When wurtzite CdSe [P63mc] (+1% uniaxial strain along [0001]) is calculated with PET-OMat-S (machine-learned potential) (remark: without LO-TO splitting), the highest Γ-point phonon frequency is 172 cm^-1.
We ran LDA on a sheet of ZrPI (remark: without LO-TO splitting) and found that its highest Γ-point phonon frequency is 330 cm^-1.
When tetragonal NbP [I41md, #109] (biaxially strained by -3% in the (110) plane) is calculated with PBE (remark: without LO-TO splitting), the highest Γ-point phonon frequency is 405 cm^-1. In experiments on unstrained NbP (non-centrosymmetric body-centred tetragonal (NbAs type), I41md), the highest zone-centre phonon is 389.2 cm⁻¹ (single crystal, 300 K, polarized micro-Raman).
We ran PBEsol on tetragonal CaGe3Se2S2 [P4/mmm, #123] (remark: without LO-TO splitting) and found that its highest Γ-point phonon frequency is 281 cm^-1.